Computed values

revPBE predicts that HfZr<sub>4</sub>N<sub>5</sub> [I4/m, #87] has a V/N of 12.3 Å³ per atom.
PBE gives Au<sub>4</sub>TiS<sub>4</sub> [I-42m, #121] a V/N of 22.2 Å³ per atom.
PBEsol predicts that CuPt-ordered In<sub>2</sub>SbAs has a V/N of 31.1 Å³ per atom.
GFN1-xTB (tight binding) gives ZrPtSe<sub>4</sub> [P2/m, #10] (1 GPa) (remark: doubtful: it relaxed to a cell whose proportions differ from the given one's by over 8%) a V/N of 21.2 Å³ per atom.
PBE predicts that KCuInS<sub>3</sub> [Imm2, #44] has a V/N of 22.2 Å³ per atom.
revTPSS gives B1 aluminum nitride (uniaxially strained by +2% along [111]) a V/N of 8.5 Å³ per atom. In the lab, unstrained AlN (P63mc) shows a volume of 10.43 Å³/atom (diffraction).
MACE-MPA-0 (machine-learned potential) gives SnGe<sub>3</sub>Si<sub>2</sub>N<sub>8</sub> [Pm, #6] (uniaxially strained by +0.8% along [100]) a V/N of 12.7 Å³ per atom.
PBE predicts that Ba<sub>3</sub>SrO<sub>2</sub>I<sub>4</sub> [Cm, #8] (uniaxially strained by -1.2% along [010]) has a V/N of 36.5 Å³ per atom.
PET-OMAD-S (machine-learned potential) gives GeSiO<sub>4</sub> [P2, #3] (uniaxially strained by -1% along [001]) a V/N of 13.1 Å³ per atom.
revPBE predicts that half-Heusler LiZnAs [F-43m] has a V/N of 18.3 Å³ per atom.
r2SCAN predicts that TiMo<sub>7</sub> [C2/m, #12] has a V/N of 15.7 Å³ per atom.
PET-OMat-S (machine-learned potential) gives Ti<sub>8</sub>Al<sub>4</sub>CN<sub>3</sub> [P-3m1, #164] (-0.75% isotropic strain within the (10-10) plane) a V/N of 13.3 Å³ per atom.